Computed values

compound, space group, case, theory, remark, result, measured
ZrHfPb₂O₆, I4mm, -, SevenNet-0 (machine-learned potential), -, volume 14.9 Å³/atom, -
AgInTe2, P4/mmm, -, r2SCAN, -, bulk modulus 56 GPa, AgInTe2 (I-42d): bulk modulus = 34.01 GPa (powder)
HfTiO₄ (hafnium titanate), Pmmm, +0.75% strain applied along the [010] axis, rSCAN, doubtful, mean electron effective mass 1.05 m_e, -
NiPd3, Pm-3m, -, LDA, -, elastic Debye temperature 348.2 K, -
MoTaS₂Se₂, -, 2D sheet, PBEsol, -, work function 5.64 eV, -
V2O5, I4/mmm, -, PBE, -, density of states within about 0.2 eV of the Fermi level 0.304 states/eV per atom, -
VCuI2F, C2/m, -, rev-vdW-DF2+U, -, net magnetic moment 0.00 μB/atom, -
KTaO₃ (potassium tantalate), Pm-3m, -, MACE-MPA-0 (machine-learned potential), -, volume 13.1 Å³/atom, "volume = 12.69 Å³/atom (298 K, diffraction)"